First-principles data

We ran DFT-HSE06 on ordered In0.8Al0.2P0.2Sb0.8 (#160) and found that its volume is 32 Å³/atom.

We ran DFT-HSE06 on CoLaSi (#109) and found that its volume is 20 Å³/atom.

When gahnite (Al2ZnO4) (under uniaxial strain of -0.75% in the [110] direction) is calculated with DFT-r2SCAN, the volume is 9 Å³/atom. In experiments on unstrained Al2ZnO4 (Fd-3m), the volume is 9.44 Å³/atom (diffraction).

We ran DFT-HSE06 on CuNb2CS2 (#156) and found that its volume is 15 Å³/atom.

When Ta2InLuO8 (#8) is calculated with SevenNet-0 (machine-learned potential), the volume is 15 Å³/atom.

We ran PET-OMAD-S (machine-learned potential) on Y2PdRh (P4/mmm) and found that its volume is 20 Å³/atom.

When TmZn2 (Imma) is calculated with DFT-PBEsol, the volume is 19 Å³/atom. Measurements on it find a volume of 19.50 Å³/atom (diffraction).

When TaMoGe2Si2 (Amm2) is calculated with rev-vdW-DF2, the volume is 15 Å³/atom.

We ran SevenNet-l3i5+D3(BJ) (machine-learned potential) on NO2 (#2) and found that its volume is 13 Å³/atom. As measured, NO2 (P21/c) has a volume of 13.54 Å³/atom (228 K, diffraction).

We ran PET-MAD-S 1.6 (machine-learned potential) on Fr2GeCl4 (I4/mmm) and found that its volume is 34 Å³/atom.

We ran DFT-HSE06 on PtWZr6 (#139) (under uniaxial strain of -0.8% in the [110] direction) and found that its volume is 21 Å³/atom.

We ran r²SCAN+D3(BJ) on VGeS4 (#109) and found that its volume is 19 Å³/atom.